Simulation summary

Zn₃LaP₃ in No. 194
functional: r²SCAN
zz component of the La electric-field-gradient tensor in its principal axis system: 2.65 ×10²¹ V/m²
electric field gradient asymmetry η at the lanthanum nucleus: 0.00
absolute value of the nuclear quadrupole coupling constant of lanthanum: 13.2 MHz
highest nuclear quadrupole resonance frequency of lanthanum: 2.83 MHz

CuPuPO in No. 129
functional: r²SCAN
NN Pu–O separation: 2.30 angstrom
NN Cu–P separation: 2.36 angstrom

Ga₄Rh₅Ba₂ in No. 69
functional: r²SCAN
unscreened intraband plasma energy: 2.96 eV
smallest eigenvalue of the unscreened plasma frequency tensor: 2.19 eV
ħω of the lowest plasmon: 12.10 eV
LSPR quality factor −ε′/ε″ (λ = 633 nm): 0.11
solar absorptance αs (opaque): 43 %
visible light transmittance of a 10 nm film: 35 %

Sc2C in P-31m
functional: r²SCAN
average partial charge on scandium by Bader partitioning: 1.34 e
average partial charge on carbon by Bader partitioning: -2.46 e

Ga₃IrZr₂ in No. 8
functional: r²SCAN
mean Zr Bader volume: 14.7 Å³
mean Ir Bader volume: 24.0 Å³
mean Ga Bader volume: 17.0 Å³

half-Heusler CoHfAs
functional: r2SCAN+SOC
VB spin splitting: 6 meV
valence-band spin-splitting constant: 0.11 eV Å
conduction band spin-splitting energy: 0.00 meV

monoclinic FePO₄
functional: r2SCAN+U
log-log slope of magnetic moment versus volume: 0.03
bulk modulus B: 47.1 GPa
experiment: FePO4 (P3121): bulk modulus = 24.2 GPa (high-pressure neutron powder diffraction)

Rh₂ScSb in No. 123
functional: r²SCAN
theoretical bandgap energy: 0.00 eV

C10H10N4S in P-1
functional: r2SCAN+rVV10
zz component of the S electric-field-gradient tensor in its principal axis system: 22.5 ×10²¹ V/m²
electric field gradient asymmetry η at the sulfur nucleus: 0.44
absolute value of the nuclear quadrupole coupling constant of sulfur: 37.8 MHz
highest nuclear quadrupole resonance frequency of sulfur: 19.5 MHz

C13H16FN5O2S2 in P-1
functional: r2SCAN+rVV10
mean atomic volume: 9.6 Å³/atom

Bi2OF4 in C2/c
functional: r²SCAN
mean Bi Bader volume: 17.0 Å³
mean O Bader volume: 11.7 Å³
mean F Bader volume: 13.2 Å³

Ga₂AgLa in No. 62
functional: r²SCAN
mean atomic volume: 21.1 Å³/atom

TlAuCl4 in C2/c
functional: r2SCAN+SOC
VB spin splitting: 0.00 meV
valence-band spin-splitting constant: 0.00 eV Å
conduction band spin-splitting energy: 0.00 meV
conduction-band spin-splitting constant α: 0.00 eV Å

Nb₅Zr in No. 65
functional: r²SCAN
electronic DOS at the Fermi energy: 1.52 per eV per atom

RhSrBN in No. 129
functional: r²SCAN
zz component of the Sr electric-field-gradient tensor in its principal axis system: 2.56 ×10²¹ V/m²
electric field gradient asymmetry η at the strontium nucleus: 0.00
absolute value of the nuclear quadrupole coupling constant of strontium: 18.9 MHz
highest nuclear quadrupole resonance frequency of strontium: 3.15 MHz
zz component of the B electric-field-gradient tensor in its principal axis system: -2.25 ×10²¹ V/m²
electric field gradient asymmetry η at the boron nucleus: 0.00

La3Ga3Ge2 in Cmcm
functional: r²SCAN
lightness in the CIE L*a*b* color space: 74
redness (a*): 2
b*: -3
chroma in the CIE L*a*b* colour space: 3